{"compound": "CoRu2", "space_group": "R-3m", "method": "DFT-r2SCAN", "bulk modulus [GPa]": 282}
{"compound": "MnCo8", "space_group": "I4/mmm", "method": "DFT-r2SCAN", "bulk modulus [GPa]": 195}
{"compound": "Mn2TiAl", "space_group": "Fm-3m", "method": "DFT-r2SCAN", "bulk modulus [GPa]": 73}
{"compound": "Mn2FeCuN", "space_group": "P4/mmm", "method": "DFT-r2SCAN", "bulk modulus [GPa]": 151}
{"compound": "HfZrTi2Mn8", "space_group": "P3m1", "method": "DFT-r2SCAN", "bulk modulus [GPa]": 84}
{"compound": "VRuAs", "space_group": "F-43m", "method": "DFT-r2SCAN", "bulk modulus [GPa]": 198}
{"compound": "ReFe", "space_group": "P4/nmm", "method": "DFT-r2SCAN", "bulk modulus [GPa]": 249}
{"compound": "stibnite Sb2S3", "space_group": "Pnma", "measured": "bulk modulus = 27.2 GPa (300 K, synchrotron powder XRD)", "method": "r2SCAN+rVV10", "bulk modulus [GPa]": 29}
{"compound": "MnGaSi", "space_group": "P4/nmm", "method": "DFT-r2SCAN", "bulk modulus [GPa]": 181}
{"compound": "VCo2Ir", "space_group": "P4/mmm", "method": "DFT-r2SCAN", "bulk modulus [GPa]": 229}
{"compound": "LaCoNiIr3", "space_group": "P-6m2", "method": "DFT-r2SCAN", "bulk modulus [GPa]": 199}
{"compound": "Na2RuSbO6", "space_group": "R-3", "method": "DFT-r2SCAN", "bulk modulus [GPa]": 87}
{"compound": "Fe4CoBe20Al5", "space_group": "I-4", "method": "DFT-r2SCAN", "bulk modulus [GPa]": 141}
{"compound": "Cu2C3S3", "space_group": "P-1", "method": "DFT-r2SCAN", "bulk modulus [GPa]": 62}
{"compound": "Li2NiMn2AlO8", "space_group": "P21", "method": "r2SCAN+U", "bulk modulus [GPa]": 148}
{"compound": "Sc2V5Fe4Ni2Sb7", "space_group": "I-4m2", "method": "DFT-PBEsol", "bulk modulus [GPa]": 142}